First-principles data

orthorhombic ordered ZnHf0.5Ti0.5N2 in Pmn21 by r²SCAN -> electronic part of the relative permittivity at the r²SCAN level 6.63
monoclinic ordered MgGaSbTe0.5Se0.5 in Pm by r2SCAN+rVV10 -> E_form -0.64 eV per atom
tetragonal AgCd2GaTe4 in I-42m, temperature: 300, mass of: Ag, mass: 197.0 by Boltzmann equation in r2SCAN+rVV10, with Ag's mass set to 197 -> directionally averaged κL at 300 K from the r2SCAN phonon BTE with one element's mass altered 1.65 W m-1 K-1, phonon thermal conductivity κph in the highest-κ direction at 300 K, from the Boltzmann equation with r2SCAN and a modified mass for one element 1.66 W m-1 K-1, κ_lat along the lowest-conductivity axis (T = 300 K, BTE, r²SCAN, mass of one atomic species changed) 1.64 W m-1 K-1, r2SCAN-BTE phonon thermal conductivity anisotropy factor (highest/lowest direction) at 300 K after changing the atomic mass of one element 1.02, r2SCAN BTE isotope-pure κph at T = 300 K, averaged over directions, with one element assigned a different mass 1.66 W m-1 K-1, average frequency-normalised phonon broadening at 300 K from Boltzmann transport in r2SCAN with a modified mass for one element 2.83 %
SnRe2O6 in P-31m by r²SCAN -> volumetric mass density 9.91 g/cm^3, formation energy ΔEcp relative to the most competing phases 78 meV/atom, cohesive energy Ec 5.57 eV per atom
orthorhombic Ru2Ir2BeSi2 in Pnma by r²SCAN -> total magnetic moment per atom 0.00 μ_B/atom
Si3F10 in P1 by r2SCAN with independent particles and HSE06's gap, where absorption reaches 1 per μm -> E(α = 1 μm⁻¹) 3.13 eV
rhombohedral Bi6TaO12 in R-3 by r2SCAN+rVV10 -> volumetric mass density 9.44 g/cm^3, formation energy ΔEcp relative to the most competing phases 48 meV/atom, cohesive energy Ec 4.68 eV per atom, D(EF) 0.51 per eV per atom
trigonal BeGaNS in P3m1 by DD-r2SCANH with spin-orbit coupling -> computed VBM–CBM gap 1.95 eV
orthorhombic FeNiPt in Imm2, (110) facet by r²SCAN -> work function Φ 5.09 eV
MoO3-II in P21/m by HSE06 -> computed minimum direct energy gap 4.23 eV; vs lab value: MoO3 (orthorhombic alpha-MoO3, Pnma): smallest direct gap = 3.2 eV (nanostructure, diffuse reflectance spectroscopy)
1T-NiTe2 in P-3m1 by r2SCAN+rVV10 -> total magnetic moment per atom 0.00 μ_B/atom
monoclinic Co3Mn5O9 in P21, temperature: 300 by Boltzmann equation in PET-OMat, on a structure that the potential relaxed and DFT didn't -> average phonon thermal conductivity at 300 K from Boltzmann transport with an ML potential 3.01 W m-1 K-1, maximum directional lattice thermal conductivity κ_lat at T = 300 K (BTE with MLIP force constants) 3.29 W m-1 K-1, lattice contribution to the thermal conductivity at 300 K, minimized over direction (Boltzmann equation, ML interatomic potential) 2.48 W m-1 K-1, κL,max/κL,min at 300 K (MLIP, BTE) 1.33, Tr(κL)/3 of the isotope-pure crystal at 300 K from the phonon Boltzmann equation with an ML interatomic potential 3.01 W m-1 K-1, MLIP-predicted mean relative line width of the phonon modes at 300 K from the Peierls-Boltzmann equation 3.23 %
Ge2SbO6 in P42/mnm by r2SCAN+rVV10 -> spectral width of the transparent region above the lowest plasmon frequency 0.24 eV, width of the spectral range with hyperbolic behavior 0.24 eV, chroma 22, L* value 41, a* value 6, b* component in CIE L*a*b* color space 21
Ca3BiTe2 in P-3m1, (01-12) surface by r2SCAN+rVV10 -> γ_surf 0.46 J/m^2
tetragonal ordered Cd0.5Zn0.5In2SnAs4 in P-4, (001) facet by r2SCAN+rVV10 -> γ_surf 0.80 J/m^2
Li2BaCd4 in I4/mmm by r²SCAN -> incompressibility 33 GPa